{"formula": "Sn2SeTe", "sg": "Pmn21", "xc": "HSE", "calculated bandgap [eV]": 0.80}
{"formula": "In2AuPd", "sg": "P-3m1", "xc": "GGA-PBEsol", "volume [Å3/atom]": 20.8}
{"formula": "RuAl2", "sg": "Pnma", "xc": "PBEsol+DMFT", "largest long-lived d-shell local moment in the paramagnetic state [μB]": 0.088, "max. instantaneous d moment [μB]": 1.390, "quasiparticle mass renormalisation": 1.106}
{"formula": "Cd2AsCl", "sg": "R3m", "xc": "r²SCAN", "volume [Å3/atom]": 29.6}
{"formula": "Sb2Te3", "sg": "P-3m1", "case": "+3% strain along [1-100], no Poisson relaxation", "xc": "HSE06+D3", "calculated bandgap [eV]": 0.58, "lab value": "unstrained Sb2Te3 (tetradymite, R-3m): band gap = 0.3 eV (298 K)"}
{"formula": "RhLa2", "sg": "R-3m", "xc": "N12", "electronic density of states near the Fermi level (within about 0.2 eV) [states/eV per atom]": 1.206, "average Fermi velocity [10⁵ m/s]": 3.134}
{"formula": "WBa3O6", "sg": "Fm-3m", "case": "at 5 GPa", "xc": "HSE06+BSE", "lowest direct exciton binding energy [eV]": 0.892, "spectral position of the lowest-energy bright exciton [eV]": 3.532, "refractive index n at 589 nm with electron-hole interaction": 2.156}
{"formula": "C7H7ClO4", "sg": "P-1", "xc": "DFT-LDA", "remark": "doubtful: it includes the strain energy of another functional's geometry", "formation energy from the elements [eV per atom]": -0.65}
{"formula": "K2Ti4O9", "sg": "C2/m", "case": "at 12 GPa", "xc": "r2SCAN+D3(BJ)", "remark": "doubtful", "mh* (harmonic average over directions) [m_e]": 5.032}
{"formula": "chalcopyrite AlAgTe2", "xc": "DFT-LDA", "volume [Å3/atom]": 29.1, "lab value": "volume = 29.31 Å³/atom (diffraction)"}
{"formula": "C23H11F5O2S2", "sg": "P-1", "case": "at 2 GPa", "xc": "rVV10", "volume [Å3/atom]": 9.5, "lab value": "C23H11F5O2S2 (P-1) at ambient pressure: volume = 11.21 Å³/atom (293 K, diffraction)"}
{"formula": "Y2AsSb", "sg": "R-3m", "xc": "HSE", "calculated bandgap [eV]": 0.00}
{"formula": "Ge2N2O", "sg": "Imm2", "case": "(100)-plane biaxial strain: +2%, cell clamped out of plane", "xc": "DFT-LDA", "mh* (harmonic average over directions) [m_e]": 1.379, "strain energy Es [meV per atom]": 6.455, "average in-plane stress (tensile positive) [GPa]": 3.877}
{"formula": "CuW2Ti", "sg": "P4mm", "xc": "HSE", "electronic density of states near the Fermi level (within about 0.2 eV) [states/eV per atom]": 0.683, "average Fermi velocity [10⁵ m/s]": 3.498}
{"formula": "Mn3Ge", "sg": "Pm-3m", "case": "under +1.5% shear between [001] and [110]", "xc": "r²SCAN", "electronic density of states near the Fermi level (within about 0.2 eV) [states/eV per atom]": 0.609, "average Fermi velocity [10⁵ m/s]": 2.738, "electron spin polarization in an energy window around EF [%]": -38.28, "maximum site-projected spin moment [μB]": 3.105, "lab value": "unstrained Mn3Ge (D0_19, P63/mmc): ordered moment = 2.4 μB (for Mn, 77 K, composition Mn3.4Ge)"}
{"formula": "Cd4Co3Fe", "sg": "P4/mmm", "xc": "PBEsol+SOC", "net magnetic moment μ [μ_B/atom]": 0.74}
{"formula": "SrNaSb", "sg": "P63/mmc", "case": "+1% strain along [1-100], no Poisson relaxation", "xc": "r²SCAN", "calculated min. direct gap [eV]": 0.273}
{"formula": "SbAl4N2As3", "sg": "I-4m2", "xc": "r²SCAN", "volume [Å3/atom]": 17.9}
{"formula": "B2 ScAs", "xc": "rSCAN", "volume [Å3/atom]": 19.3, "lab value": "ScAs (Fm-3m): volume = 20.39 Å³/atom (diffraction)"}
{"formula": "TlFeO3", "sg": "R-3", "xc": "HSE", "net magnetic moment μ [μ_B/atom]": 0.01}
{"formula": "Zn2Au4MnMg", "sg": "P4/mmm", "xc": "GGA-PBEsol", "volume [Å3/atom]": 15.8}
{"formula": "In3Pu", "sg": "Pm-3m", "xc": "GGA-PBEsol", "remark": "not the ground state", "average Fermi velocity [10⁵ m/s]": 1.466}
{"formula": "Sb4TeSe3Cl4", "sg": "P3m1", "case": "keeping the Sb4TeSe3Br4 lattice", "xc": "DFT-LDA", "calculated min. direct gap [eV]": 0.817}
{"formula": "GaSe", "sg": "P63/mmc", "xc": "r²SCAN", "volume [Å3/atom]": 24.7, "lab value": "GaSe (P-6m2): volume = 24.14 Å³/atom (diffraction)"}